Calculated properties

Li₂Ag (P6/mmm, no. 191) / r²SCAN+rVV10 / V/N: 15.9 A^3/atom
La3V2N6 (I4/mmm) / r²SCAN / V/N: 13.8 A^3/atom; vs measured: volume 14.01 Å³/atom (diffraction)
ordered ZnSe₀.₂₅S₀.₇₅ (P4̄3m, no. 215) / r²SCAN / V/N: 20.3 A^3/atom
Mg₂NiGe (P2₁/m, no. 11) / r²SCAN / V/N: 16.5 A^3/atom
Pd3S2 (R32) / r²SCAN / V/N: 17.2 A^3/atom
tetragonal double perovskite Sr₂GaSbO₆ / r²SCAN / V/N: 12.2 A^3/atom
LaCu₂In₂ (C2/m, no. 12) / GGA-PBEsol / V/N: 21.0 A^3/atom
LiLa₃Se₄ (Pm3̄m, no. 221) / GGA-PBEsol / V/N: 26.6 A^3/atom
ScVO₃ (Ibca, no. 73) / r²SCAN / V/N: 11.1 A^3/atom
Ca₃InN₃ (P6₃/m, no. 176) / HSE / V/N: 17.2 A^3/atom
Nd₁₁Ru₄In₉ (Cmmm, no. 65) / r²SCAN / V/N: 26.2 A^3/atom
Sc₃Zr₂N₄ (P3̄m1, no. 164) / rev-vdW-DF2 / V/N: 13.1 A^3/atom
Ti₂In₂N (R3̄m, no. 166) / r²SCAN / V/N: 16.5 A^3/atom
In6S7 (P21/m) / r²SCAN / V/N: 23.4 A^3/atom; vs measured: volume 22.86 Å³/atom (diffraction)
Ba₂Te (R3̄m, no. 166) / r²SCAN / V/N: 55.3 A^3/atom
TaV₄Sb₄ (I4/m, no. 87) / r²SCAN+rVV10 / V/N: 19.5 A^3/atom